Ga2AlN3 [P6_3mc, No. 186] / PBE0@PBE / computed bandgap energy 4.49 eV; vs measured: Ga2AlN3 (alloy, P63mc): band gap = 4.09 eV (film, photoluminescence peak)
Rb2Ag8Te3Se3 [Pmm2, No. 25], lattice parameters set to Cs2Ag8Te3Se3 values / GGA-PBEsol / computed bandgap energy 0.00 eV
WMoP2I2 [Pmc21], at 4 GPa / r²SCAN+D3(BJ) / computed bandgap energy 0.00 eV
TiSiC2 [P6_3mc, No. 186], -3% uniaxial strain parallel to [0001] / GW (G₀W₀@PBE) / computed bandgap energy 1.73 eV
Ni5Co3Al8 [Pmmm, No. 47], lattice parameters set to Ru5Co3Al8 values / GGA-PBEsol / computed bandgap energy 0.00 eV
MgSnS3 [P1, No. 1] / mBJ / computed bandgap energy 1.47 eV
Al6AsP2Sb3 [Cm, No. 8] / GGA-PBE / computed bandgap energy 0.38 eV
KBiHf2O6 [Amm2, No. 38] / HSE06@PBE / computed bandgap energy 5.23 eV